First-principles data

When NbSi5C6 (#156) is calculated with DFT-LDA (remark: doubtful: it includes the strain energy of another functional's geometry), the heat of formation is -0.1 eV per atom.

When ordered In0.5Ga0.5N (#156) (+0.5% uniaxial strain along [0001]) is calculated with HSE06@PBE, the computed Eg (direct) is 1.240 eV. In the lab, In0.5Ga0.5N (alloy, wurtzite, P63mc) shows a band gap of 1.75 eV (film, 295 K, optical absorption).

When MgPbGe2N4 (#8) (at 2.5 GPa) is calculated with PBE+D3, the volume is 14 Å³/atom.

When HfZrSnS6 (P3m1) (on the lattice of HfZrSnSe6) is calculated with PBE+D3(BJ), the hole effective mass (harmonic mean over directions) is 1.071 m0.

We ran DFT (PBEsol) on ordered CaTe0.75Se0.25 (#221) and found that its heat of formation is -1.7 eV per atom.

We ran PET-OMat-S (machine-learned potential) on Ti2Ni2Cu2Al9 (#156) and found that its bulk modulus is 104 GPa.

We ran EAM (force field) on Co2AgCu (#160) and found that its volume is 13 Å³/atom.

When RuMoGe2Si2 (#38) is calculated with DFT (PBE), the density is 7.663 g/cm³, the mean nearest-neighbour distance is 2.641 Å, the a is 4.609 Å, the b-axis lattice constant is 4.613 Å, the length of lattice vector c is 8.121 Å and the Ru-site bond length averaged over the 10 nearest neighbours is 2.682 Å.

When CsCl-type CsBr (+1.2% biaxial strain in the (110) plane) is calculated with PET-OMAD-S (machine-learned potential), the energy difference ΔE with respect to the unstrained lattice is 0.948 meV per atom and the mean in-plane stress (negative in compression) is 0.324 GPa.

We ran LAK on Pd2AuAg (#12) and found that its density of states at the Fermi level is 0.503 states/eV per atom and its ⟨vF⟩ is 5.508 10⁵ m/s.

When Li2TaSbO6 (#146) (-0.5% biaxial strain in the (0001) plane) is calculated with DFT-LDA, the lattice strain Δd/d0 of the (0001) planes is 0.351 %.

When GaAlNP (R3m) (at 10 GPa) is calculated with PBE0, the computed band gap Eg is 0.9 eV.

We ran GW (G0W0@PBE) on MgSiO3 (#12) and found that its computed band gap Eg is 7.2 eV. In the lab, MgSiO3 (enstatite, Pbca) shows a band gap of 8.8 eV (300 K, normal-incidence specular reflectance).

We ran MACE-MPA-0 (machine-learned potential) on ordered PbS0.25Se0.5Te0.25 (#8) (-0.75% biaxial strain in the (100) plane) and found that its volume is 31 Å³/atom.

When Sr2SbNbO6 (#123) is calculated with DFT-LDA, the DOS within ~0.2 eV of EF is 0.176 states/eV per atom.

When Al5GaN6 (#157) (-4.5% uniaxial strain along [0001]) is calculated with DFT (PBEsol), the energy difference ΔE with respect to the unstrained lattice is 20.69 meV per atom and the uniaxial stress (+ tensile, − compressive) is -12.85 GPa.

When Ti3Ag (#221) is calculated with DFT (PBE), the DOS within ~0.2 eV of EF is 1.696 states/eV per atom, the ⟨vF⟩ is 1.681 10⁵ m/s, the degree of spin polarisation around EF is -14.49 % and the highest spin magnetic moment among all atomic sites is 0.227 μ_B.

We ran DFT (PBE) on KCuCl3 (#221) and found that its density is 3.026 g/cm³, its mean nearest-neighbour distance is 2.631 Å, its a is 4.859 Å and its Cu-site bond length averaged over the 6 nearest neighbours is 2.429 Å. As measured, KCuCl3 (monoclinic, P21/c) has a density of 2.86 g/cm³.

We ran optB88-vdW on theta-Al2O3 (C2/m) (at 5 GPa) and found that its hole effective mass (harmonic mean over directions) is 3.572 m0.

When BaSrTi2O6 (P4/mmm) is calculated with TASK, the electron effective mass m* is 0.67 m0.

We ran DFT (PBE) on ordered BaZr0.5Ti0.5O3 (#123) (-1% biaxial strain in the (001) plane) and found that its volume is 14 Å³/atom.

We ran DFT (PBEsol) on NaAgB2Te4 (#97) and found that its density is 6.144 g/cm³, its mean nearest-neighbour distance is 2.466 Å, its a is 7.704 Å, its length of lattice vector c is 6.037 Å and its Te-site bond length averaged over the 2 nearest neighbours is 2.282 Å.

When Co2RuPtCu4 (#99) is calculated with DFT (PBE), the computed band gap Eg is 0.0 eV.

We ran MACE-MPA-0 (machine-learned potential) on In5NP2As2 (#160) and found that its bulk modulus is 66 GPa.

We ran DFT (PBE) on TiNb (#65) and found that its largest Ti–ligand distance in the first coordination shell is 2.837 Å.

We ran r2SCAN meta-GGA on TiNb3C2N2 (P-6m2) and found that its volume is 11 Å³/atom.

When ordered Mg0.5Cd1.5SnO3 (#156) is calculated with SevenNet-l3i5 (machine-learned potential), the lowest optical phonon frequency at Γ (imaginary shown as negative) is -26.36 1/cm.

When a sheet of MoReS4 (-1.6% biaxial strain in its plane) is calculated with CHGNet 0.3.0 (machine-learned potential), the lowest optical phonon frequency at Γ (imaginary shown as negative) is 122.3 1/cm.

We ran DFT (PBE) on ZrV2H4 (I41/a) and found that its DOS within ~0.4 eV of EF is 0.513 states/eV per atom.

When Ca2PbSnO6 (#123) is calculated with MACE-MPA-0 (machine-learned potential) (remark: without LO-TO splitting), the top zone-centre optical mode is 763 1/cm.

We ran r2SCAN meta-GGA on AlInN2 (Cm) (-0.75% biaxial strain in the (001) plane) and found that its volume is 13 Å³/atom.

When 2H-SiC (+2% biaxial strain in the (0001) plane, other dimensions held) is calculated with DFT (PBEsol), the ε(0) is 11. When unstrained SiC (4H, P63mc) is measured, the static permittivity is 9.7 (300 K).